Compound & Symmetry & Case & Method & Result & lab value \\
\hline
Zn2SrP2 & #164 & - & PBE & E_form -0.71 eV/atom & - \\
chalcopyrite CuGaS2 & I-42d & - & r2SCAN+rVV10, under hydrostatic pressure & bulk modulus K under hydrostatic loading 90 GPa & - \\
PtScAs & #62 & - & r2SCAN & modulus of rigidity 57 GPa; elastic modulus (E) 150 GPa & - \\
post-perovskite IrCaO3 & - & - & PBE & mean atomic volume 11.6 Å^3/atom & volume 11.34 Å³/atom (298 K, diffraction) \\
AlMnLa2O6 & #139 & - & r2SCAN & mean atomic volume 11.4 Å^3/atom & - \\
NbMnLiO4 & #74 & - & r2SCAN+U & mean atomic volume 11.5 Å^3/atom & - \\
ScOF & I41md & - & HSE06 & mean atomic volume 13.9 Å^3/atom & ScOF (P21/c): volume 11.46 Å³/atom (diffraction) \\
Rb3TeBr & P4/nmm & - & r2SCAN & crystallographic density D_x 3.37 g/cm³; formation energy ΔE_cp relative to the most competing phases 22 meV/atom; energy of cohesion 2.67 eV/atom & - \\
W2YB6 & #71 & - & PBE & E_form -0.45 eV/atom & - \\
TlSbTeSe & #11 & - & HSE06 & calculated E_g 0.73 eV & - \\
AgNa2I4 & #2 & - & r2SCAN & E_form -0.84 eV/atom & - \\
HgPbBaF6 & #44 & - & r2SCAN & calculated E_g 3.31 eV & - \\
CsAsTeO6 & P312 & - & HSE06 & calculated E_g 4.86 eV & - \\
NiBr2 & #58 & non-spin-polarized & r2SCAN+rVV10 & crystallographic density D_x 4.80 g/cm³; energy of cohesion 2.97 eV/atom & NiBr2 (R-3m): cohesive energy 2.97 eV per atom; NiBr2 (trigonal, R-3m): density 5.098 g/cm³ \\
HgIn2S4 & Fd-3m & - & r2SCAN+rVV10 & magnetization M 0.00 Bohr magnetons per atom & - \\
VBaS3 & #14 & - & r2SCAN & largest site-resolved magnetic moment 1.25 Bohr magnetons; magnetization 0.10 T; absolute DOS spin polarization at E_F 88 %; energy of the lowest non-ferromagnetic order relative to the ferromagnetic state 2 meV per magnetic atom & - \\
AlMgTh & #139 & non-spin-polarized & r2SCAN & E_form -0.22 eV/atom & - \\
Ga2Bi2Na2O7 & #147 & - & r2SCAN & E_form -1.72 eV/atom & - \\
Na4CoO4 & P-421c & - & PBE & mean atomic volume 13.7 Å^3/atom & - \\
LiMnBr3 & P6322 & - & r2SCAN+U+rVV10 & mean atomic volume 23.5 Å^3/atom & - \\
Cr3Si-type HgZr3 & - & - & PBE & magnetization M 0.00 Bohr magnetons per atom & - \\
ZnCuP & #216 & - & r2SCAN & magnetization M 0.00 Bohr magnetons per atom & - \\
SnNaCsSe3 & #63 & - & r2SCAN+rVV10 & mean atomic volume 32.3 Å^3/atom & - \\
SnInGeTe & #164 & - & r2SCAN+rVV10 & crystallographic density D_x 5.60 g/cm³; formation energy ΔE_cp relative to the most competing phases 13 meV/atom; energy of cohesion 3.38 eV/atom & - \\
Na5AlO4 & C2/c & - & PBE & E_form -1.77 eV/atom & - \\
ZnLi2O2 & #164 & - & r2SCAN & crystallographic density D_x 4.30 g/cm³; formation energy ΔE_cp relative to the most competing phases 58 meV/atom; energy of cohesion 3.87 eV/atom & - \\
Mn3Na2S4 & #21 & - & r2SCAN & largest site-resolved magnetic moment 4.12 Bohr magnetons; magnetization 0.00 T; energy of the lowest non-ferromagnetic order relative to the ferromagnetic state -270 meV per magnetic atom & - \\
NbVNi2Pt2 & P4/mmm & no spin & r2SCAN & mean atomic volume 13.8 Å^3/atom & - \\
Al3Co8Mn5 & #221 & - & r2SCAN & calculated E_g 0.00 eV & - \\
FeCr3P4 & #4 & - & r2SCAN & largest site-resolved magnetic moment 2.28 Bohr magnetons; magnetization 0.24 T; absolute DOS spin polarization at E_F 22 %; energy of the lowest non-ferromagnetic order relative to the ferromagnetic state -16 meV per magnetic atom & - \\
ZnMo2N & #194 & - & r2SCAN & E_form -0.16 eV/atom & - \\
Cs2AgAuCl6 & I4/mmm & - & r2SCAN & crystallographic density D_x 4.37 g/cm³; formation energy ΔE_cp relative to the most competing phases -19 meV/atom; energy of cohesion 2.87 eV/atom & - \\